Measurements on AuGa2 (Fm-3m) find a volume of 18.57 Å³/atom (diffraction). fluorite-type AuGa2 was studied in WC, where its V/N equals 19.0 Å³ per atom.